Calculated properties

| formula | symmetry | theory | result | observed |
|---|---|---|---|---|
| LuAgTe2 | R-3m | DFT-r2SCAN | ε_∞ 9.95 | - |
| TlLiO2 | Fd-3m | DFT-r2SCAN | ε_∞ 4.91; lowest optical phonon frequency -119 cm⁻¹; highest Γ-point phonon frequency including LO–TO splitting 488 cm⁻¹ | - |
| PdCs2C2 | P-3m1 | DFT-r2SCAN | ε_∞ 4.81; lowest Γ-point optical vibrational wavenumber 27 cm⁻¹; highest Γ-point phonon frequency including LO–TO splitting 1860 cm⁻¹ | - |
| PbNaCsF6 | F-43m | DFT-r2SCAN | ε_∞ 2.08; lowest Γ-point optical vibrational wavenumber 77 cm⁻¹; highest Γ-point phonon frequency including LO–TO splitting 512 cm⁻¹ | - |
| IrBrCl2 | C2/m | DFT-r2SCAN | ε_∞ 4.93 | - |
| Cd2LiBrCl4 | Cm | DFT-r2SCAN | ε_∞ 3.31 | - |
| scheelite-type KTcO4 | I41/a | DFT-r2SCAN | ε_∞ 2.71; lowest optical phonon frequency 69 cm⁻¹; highest Γ-point phonon frequency including LO–TO splitting 970 cm⁻¹; spectral width with ε′ < 0 between 770 and 1250 cm⁻¹ 46 cm⁻¹ | - |
| perovskite CuKF3 | I4/mcm | PBEsol+U | ε_∞ 2.64; highest Γ-point phonon frequency including LO–TO splitting 543 cm⁻¹; combined spectral width of the hyperbolic regions 71 cm⁻¹; wavenumber of the lowest infrared-active vibration 112 cm⁻¹ | - |
| Tl3NbTe4 | I-43m | DFT-r2SCAN | ε_∞ 9.78 | - |
| TiCuRbTe3 | C222_1 | DFT-r2SCAN | ε_∞ 6.68; lowest Γ-point optical vibrational wavenumber 16 cm⁻¹; highest Γ-point phonon frequency including LO–TO splitting 331 cm⁻¹ | - |
| Hf2Te4O11Cl2 | P-1 | DFT-r2SCAN | ε_∞ 4.30 | - |
| AuNaSe | Pmma | DFT-r2SCAN | ε_∞ 5.69; lowest Γ-point optical vibrational wavenumber 34 cm⁻¹; highest Γ-point phonon frequency including LO–TO splitting 255 cm⁻¹ | - |
| NbK2SbO6 | Fm-3m | DFT-PBEsol | ε_∞ 4.91; lowest Γ-point optical vibrational wavenumber 139 cm⁻¹; highest Γ-point phonon frequency including LO–TO splitting 845 cm⁻¹; average frequency of the IR-active modes 262 cm⁻¹ | - |
| ZnBe3Po4 | R3m | DFT-r2SCAN | ε_∞ 9.00; lowest Γ-point optical vibrational wavenumber 32 cm⁻¹; highest Γ-point phonon frequency including LO–TO splitting 458 cm⁻¹; reciprocal effective permittivity for polarons (1/ε∞ − 1/ε0) 0.0190 | - |
| PdNaCsP2 | C2/m | DFT-r2SCAN | ε_∞ 5.56 | - |
| VInO4 | I4_1/amd | DFT-r2SCAN | ε_∞ 4.44; lowest optical phonon frequency 48 cm⁻¹; highest Γ-point phonon frequency including LO–TO splitting 953 cm⁻¹; spectral width with ε′ < 0 between 770 and 1250 cm⁻¹ 156 cm⁻¹ | - |
| GaSi2P | R3m | DFT-r2SCAN | ε_∞ 10.86; lowest Γ-point optical vibrational wavenumber 100 cm⁻¹; highest Γ-point phonon frequency including LO–TO splitting 512 cm⁻¹; reciprocal effective permittivity for polarons (1/ε∞ − 1/ε0) 0.0071 | - |
| Y4O5Cl2 | R-3m | DFT-r2SCAN | ε_∞ 3.65 | - |
| Pb(HCO2)(OH) | P-1 | DFT-r2SCAN | ε_∞ 3.22; lowest Γ-point optical vibrational wavenumber 41 cm⁻¹; highest Γ-point phonon frequency including LO–TO splitting 3737 cm⁻¹ | - |
| α-cristobalite GeO2 | P41212 | DFT-r2SCAN | ε_∞ 2.78; lowest optical phonon frequency 72 cm⁻¹; highest Γ-point phonon frequency including LO–TO splitting 964 cm⁻¹; spectral width with ε′ < 0 between 770 and 1250 cm⁻¹ 79 cm⁻¹ | GeO2 (P42/mnm): electronic permittivity 4.1 (in the basal plane) |
| Bi3LiO4Br2 | Amm2 | DFT-r2SCAN | ε_∞ 5.18; lowest Γ-point optical vibrational wavenumber 62 cm⁻¹; highest Γ-point phonon frequency including LO–TO splitting 575 cm⁻¹; average frequency of the IR-active modes 81 cm⁻¹ | - |
| GaTeI | Pnnm | DFT-r2SCAN | ε_∞ 6.68 | - |
| Cs3AsO4 | Pnma | DFT-r2SCAN | ε_∞ 2.81 | - |
| Ca(ClO2)2 | C2/m | DFT-r2SCAN | ε_∞ 3.26 | - |
| elpasolite ScNaCs2F6 | - | DFT-r2SCAN | ε_∞ 2.29; lowest optical phonon frequency 79 cm⁻¹; highest vibrational frequency 514 cm⁻¹ | - |
| KICl2 | P4/mmm | DFT-r2SCAN | ε_∞ 3.33 | - |
| W2LuTlO8 | P-3m1 | DFT-r2SCAN | ε_∞ 3.10; lowest Γ-point optical vibrational wavenumber 21 cm⁻¹; highest Γ-point phonon frequency including LO–TO splitting 1005 cm⁻¹ | - |
| enargite-type Cu3PSe4 | - | DFT-r2SCAN | ε_∞ 12.55; lowest Γ-point optical vibrational wavenumber 48 cm⁻¹; highest Γ-point phonon frequency including LO–TO splitting 379 cm⁻¹ | - |
| CaCN2 | R-3m | DFT-r2SCAN | ε_∞ 3.20; lowest Γ-point optical vibrational wavenumber 249 cm⁻¹; highest Γ-point phonon frequency including LO–TO splitting 2221 cm⁻¹ | - |
| perovskite KMgF3 | Pm-3m | DFT-r2SCAN | ε_∞ 2.03 | electronic permittivity 2.04 (cubic perovskite) |
| Mg2BaSe3 | Cmc2_1 | DFT-r2SCAN | ε_∞ 4.21; lowest Γ-point optical vibrational wavenumber 34 cm⁻¹; highest Γ-point phonon frequency including LO–TO splitting 333 cm⁻¹; average frequency of the IR-active modes 97 cm⁻¹ | - |
| rhombohedral NaAsF6 | R-3 | DFT-r2SCAN | ε_∞ 1.84; lowest Γ-point optical vibrational wavenumber 90 cm⁻¹; highest Γ-point phonon frequency including LO–TO splitting 732 cm⁻¹ | - |